- Zr2ZnAl [P4/mmm]: DFT-PBEsol density of states within about 0.2 eV of the Fermi level 0.809 states/eV per atom, mean Fermi velocity 3.381 10⁵ m/s, shear modulus (Hill average) 45.87 GPa, Young's modulus (Hill average) 120.9 GPa, elastic constant C11 138.7 GPa, elastic constant C12 100.7 GPa
- Sr$_2$GaTaO$_6$ [I4/m]: DFT (r2SCAN) energy of formation -3.05 eV per atom
- SrNiGaGe2 [I4mm], on the lattice of SrNiSnGe2: DFT (r2SCAN) resistivity at 300 K 25.9 μΩ cm
- CdAu$_2$GeS$_2$Se$_2$ [C2]: DFT-PBEsol mean electron mass 0.41 electron masses
- MoNb6In [Pm-3]: AM05+SOC (remark: doubtful) density of states within about 0.2 eV of the Fermi level 0.772 states/eV per atom
- 4H-SiC [P63mc], -1.2% biaxial strain in the (0001) plane: EDIP (force field) volume 10.2 Å³ per atom [measured: unstrained SiC (R3m): volume = 10.33 Å³/atom (diffraction)]
- Fe$_3$Ni$_3$Zn$_2$C$_2$ [Fmmm]: DFT-PBEsol computed band gap 0.00 eV
- In$_2$PbBr$_2$I$_2$ [C2/m], (100) in-plane biaxial strain of +2.4%: DFT (r2SCAN) volume 40.0 Å³ per atom
- Hf$_5$Mo [Cmmm], lattice parameters set to Ta$_5$Mo values: DFT-PBEsol (remark: without LO-TO splitting) top optical phonon 209 cm⁻¹
- Ag3SbO4 [P-43n], +2% uniaxial strain along [110]: DFT (r2SCAN) computed band gap 0.00 eV
- Li$_3$H$_3$I$_2$ClBr$_3$ [Cm], (001) in-plane biaxial strain of +0.5%: DFT-PBEsol energy relative to the unstrained cell 0.095 meV/atom, mean in-plane stress, positive in tension 0.118 GPa
- Zr$_2$VFe$_3$ [R-3m]: DFT (LDA) (remark: doubtful: it relaxed to a cell whose proportions differ from the given one's by over 8%) density of states within about 0.2 eV of the Fermi level 1.075 states/eV per atom, spin polarisation near the Fermi level -17.02 %, largest spin moment on one atom 0.338 μB
- WMoAl$_2$ [Cmmm]: DFT (LDA) volume 14.8 Å³ per atom
- Mg$_2$AlNbO$_6$ [Fm-3m]: HLE17 onset of strong absorption (10 per μm) 3.979 eV, reflectance at 589 nm 14.00 %, refractive index at 589 nm 2.196, extinction coefficient at 589 nm 0.000, refractive index at 193 nm 1.524, extinction coefficient at 193 nm 0.814
- Al$_2$Ga$_2$S$_5$Se [C2]: M06 computed smallest direct gap 2.918 eV
- In4AlN5 [Imm2], -1.2% uniaxial strain along [010]: DFT (r2SCAN) energy relative to the unstrained cell 1.205 meV/atom, uniaxial stress, positive in tension -2.241 GPa